Simulation summary

In the lab, unstrained Ge1 N2 Zn1 (Pna21) shows a volume of 11.40 Å³/atom (diffraction). With DFT-LDA, we obtain for Ge1 N2 Zn1 (#14) (uniaxial [100] strain of -1%) a V/N of 11.5 A^3/atom.
With DFT (PBEsol), we obtain for TiTa (Cmmm) (+0.5% biaxial strain in the (010) plane) a V/N of 17.1 A^3/atom.
Calculations on Nb1 O10 Ta3 (#6) with DFT (PBEsol) yield an electron effective mass m* of 0.54 m₀.
With DFT (PBEsol), we obtain for MgCd2ZnO4 (Pm) (-1.6% biaxial strain in the (100) plane) a V/N of 13.7 A^3/atom.
Calculations on CsCdAs3O6 (R3) with DFT (PBEsol) yield a V/N of 19.9 A^3/atom.
With HSE06@PBE, we obtain for Bi2 Sb2 Se1 Te5 (#8) a calculated band gap of 0.33 eV.
With PET-OMat-S (machine-learned potential), we obtain for Al1 Co1 Mn1 Si1 (#216) (remark: without LO-TO splitting) a maximum zone-center phonon frequency (no LO-TO splitting) of 361 cm^-1.
Calculations on Al1 Ga1 In1 N3 (#156) with PET-OMat-S (machine-learned potential) (remark: without LO-TO splitting) yield a maximum zone-center phonon frequency (no LO-TO splitting) of 772 cm^-1.
With DFT-LDA, we obtain for Mg6 S3 Se1 Te2 (#25) an E_f of -1.15 eV/atom.
Calculations on PbSn9 (C2) with PBE+D3(BJ) (remark: doubtful: it includes the strain energy of another functional's geometry) yield an E_f of -0.03 eV/atom.
Calculations on S1 Te1 Zn2 (#160) (uniaxial [0001] strain of +1.5%) with MACE-MPA-0 (machine-learned potential) yield a V/N of 24.9 A^3/atom.
With DFT (PBEsol), we obtain for Ni1 Pd2 Si2 W1 (#156) a density of electronic states g(E) within roughly 0.2 eV on either side of the Fermi level of 0.636 states/eV per atom.
With PBE+D3(BJ), we obtain for Re1 S1 Se1 (#164) ((0001) plane strained biaxially by +2%, remaining dimensions unchanged) a density of electronic states g(E) within roughly 0.2 eV on either side of the Fermi level of 0.714 states/eV per atom and an average in-plane normal stress (+ tensile, − compressive) of 2.243 GPa.
With HSE06 hybrid DFT, we obtain for Ca2 O4 S2 Ti1 Zr1 (#107) (constrained to the Pb2ZrTiO4S2 lattice) a calculated smallest direct gap of 3.403 eV.
With r2SCAN meta-GGA, we obtain for Ca4 Cr6 O13 (#217) a calculated gap between occupied and unoccupied bands at the sampled k-points (may overestimate the band gap, reported as 0 below 0.1 eV) of 0.00 eV.
With r2SCAN meta-GGA, we obtain for Co1 Cu1 (#166) (remark: doubtful: it includes the strain energy of another functional's geometry) an E_f of 0.11 eV/atom.
Calculations on Co1 Ir3 (#47) with DFT (PBE) yield a density of electronic states g(E) within roughly 0.2 eV on either side of the Fermi level of 1.064 states/eV per atom, a spin polarization near E_F of -4.11 % and a largest local magnetic moment (spin contribution) of 1.184 Bohr magnetons.
With B3PW91, we obtain for Cu2 Ga1 In1 O4 (#164) a calculated band gap of 1.79 eV.
With DFT (PBEsol), we obtain for Fe1 O6 Pb2 Ta1 (#123) a V/N of 12.5 A^3/atom.
Calculations on Cs6Co2O5 (P42/mnm) with PBE+U yield an E_f of -1.35 eV/atom.
With DFT (PBEsol), we obtain for Co2NiAl4 (Cm) a density of electronic states g(E) within roughly 0.2 eV on either side of the Fermi level of 0.492 states/eV per atom, a spin polarization near E_F of -15.27 % and a largest local magnetic moment (spin contribution) of 0.397 Bohr magnetons.
Calculations on Bi1 O6 Sr2 Ta1 (#25) with TPSS yield an electron effective mass m* of 2.65 m₀.
Calculations on cubic Na3PSe4 (#217) with DFT-LDA yield a calculated smallest direct gap of 0.810 eV.
Calculations on Ga2 In1 N3 (#21) with PBE+D3 (remark: doubtful: it includes the strain energy of another functional's geometry) yield an E_f of -0.28 eV/atom.
Calculations on Ge1 Pd2 Si1 (#21) with DFT (PBEsol) yield a density of electronic states g(E) within roughly 0.2 eV on either side of the Fermi level of 0.382 states/eV per atom and a mean Fermi speed of 5.469 10⁵ m/s.
Calculations on Co2 Ni2 Pd1 Pt1 (#156) (uniaxial [0001] strain of +1.6%) with SevenNet-0 (machine-learned potential) yield a ΔE vs. the undeformed cell of 3.018 meV/atom and a uniaxial stress (+ tensile, − compressive) of 4.795 GPa.
With r2SCAN+rVV10, we obtain for Mo1 O9 Ru1 W1 (#99) (remark: doubtful: it includes the strain energy of another functional's geometry) an E_f of -1.68 eV/atom.
Calculations on Cd1 Ce1 Ni4 (#216) (uniaxial [001] strain of +0.75%) with DFT (PBE) yield a lowest zone-center optical phonon frequency (negative if imaginary) of 106.0 cm^-1.
When Mg2Sn (Fm-3m) is measured, the highest zone-centre phonon is 221 cm⁻¹ (antifluorite, ceramic, 300 K, Raman spectroscopy). With r2SCAN meta-GGA, we obtain for antifluorite Mg2Sn (remark: without LO-TO splitting) a maximum zone-center phonon frequency (no LO-TO splitting) of 228 cm^-1.
With DFT (PBEsol), we obtain for Co2 Ge1 S2 Se1 (#4) ((010) biaxial strain, ε = -2.4%) a maximum first-shell Se–neighbour separation r_max of 2.357 Å and a strain perpendicular to the (010) plane of 0.937 %.
With PBE+D3(BJ), we obtain for Au1 Bi1 (#123) a calculated density of 14.56 g/cm3, a nearest-neighbor distance averaged over all atoms of 3.110 Å, a lattice parameter along the a axis of 3.611 Å, a unit-cell edge length c of 3.550 Å and a mean distance between the gold site and the 8 closest atoms of 3.110 Å.
Calculations on C1 S1 Sc2 (#156) with PET-OMat-S (machine-learned potential) yield an E_f of -0.90 eV/atom.